Simulation summary

TiZrSn2S4Se4 (C2/m) was studied in r²SCAN+D3(BJ), where its density of states within about 0.4 eV of the Fermi level equals 0.185 states/eV per atom.
AlGaN2 (P3m1) (+1.2% biaxial strain in the (10-10) plane) was studied in DFT-PBEsol, where its energy relative to the unstrained cell equals 3.531 meV/atom and its mean in-plane stress, positive in tension equals 4.630 GPa.
Within DFT-HSE06, ZnNi2TiLa (I-4m2) is found to have a volume of 17.5 Å³/atom.
Al4InN2As3 (I-4m2) was studied in DFT-r2SCAN (remark: without LO-TO splitting), where its top optical phonon equals 552 cm-1.
Within DFT-PBEsol, InAl3P2AsSb (P1) (remark: doubtful) is found to have a static permittivity of 12.8.
Ga3Hg3TeSe2I3 (P31m) was studied in rVV10, where its energy of formation equals -0.43 eV/atom.
Cu2RbCs3P2 (Pm) (-3.6% biaxial strain in the (100) plane, other dimensions held) was studied in DFT-PBEsol, where its lowest optical phonon at the zone centre (negative if imaginary) equals 47.15 cm⁻¹.
1T-hafnium disulfide (P-3m1) (at 1 GPa) was studied in HSE06+D3(BJ) (remark: without LO-TO splitting), where its top optical phonon equals 353 cm-1. When HfS2 (P-3m1) at ambient pressure is measured, the highest zone-centre phonon is 338 cm⁻¹ (Raman at room temperature).